{"formula": "CaZn3O4", "sg": "I-42m, #121", "xc": "DFT (PBEsol)", "Debye temperature derived from elastic moduli [K]": 352.0}
{"formula": "B2AsSb", "sg": "R3m", "case": "+2% uniaxial strain along [0001], other dimensions held", "xc": "DFT (PBEsol)", "strain energy [meV per atom]": 5.268, "uniaxial stress (+ tensile, − compressive) [GPa]": 5.513}
{"formula": "ordered Hf0.5Ti0.5GeO4", "sg": "I-42m, #121", "xc": "DFT (PBEsol)", "calculated bandgap energy [eV]": 1.64}
{"formula": "MnNiF4", "sg": "Cmmm, #65", "case": "+1% biaxial strain in the (001) plane", "xc": "PET-OMat-S (machine-learned potential)", "mean atomic volume [Å³ per atom]": 12.8}
{"formula": "TaZnB4", "sg": "Pmmm, #47", "xc": "r²SCAN+SOC", "DOS(EF) [states/eV per atom]": 0.172}
{"formula": "MoTe2", "case": "free-standing 2D crystal", "xc": "DFT (PBE)", "electron affinity [eV]": 3.82}
{"formula": "PtIn4", "sg": "Im-3m, #229", "xc": "DFT (PBEsol)", "polycrystalline shear modulus in the Voigt-Reuss-Hill approximation [GPa]": 31.94, "Hill Young's modulus EH [GPa]": 83.17, "elastic tensor component C11 [GPa]": 105.6, "elastic tensor component C12 [GPa]": 52.15, "elastic tensor component C44 [GPa]": 35.98, "polarization-averaged intraband plasma energy [eV]": 7.581}
{"formula": "Ga4B3P7", "sg": "Cm, #8", "xc": "DFT (PBEsol)", "remark": "doubtful", "hole conductivity effective mass (directional harmonic mean) [m_0]": 0.266}
{"formula": "Zr2PO", "sg": "R-3m, #166", "case": "at 7.5 GPa", "xc": "revPBE", "mean Fermi speed [10⁵ m/s]": 5.329}
{"formula": "cubic NaTaO3", "case": "+1% biaxial strain in the (001) plane", "xc": "SevenNet-0 (machine-learned potential)", "mean atomic volume [Å³ per atom]": 12.8, "experiment": "unstrained NaTaO3 (Pm-3m): volume = 12.15 Å³/atom (diffraction)"}
{"formula": "ordered Sn0.5Si0.5C", "sg": "P3m1, #156", "xc": "SCAN", "electronic DOS in a window of about ±0.4 eV centered on the Fermi energy [states/eV per atom]": 0.149}
{"formula": "NbWCo6", "sg": "P-6m2", "xc": "DFT (PBEsol)", "elastic tensor component C33 [GPa]": 546.2, "elastic tensor component C44 [GPa]": 128.1}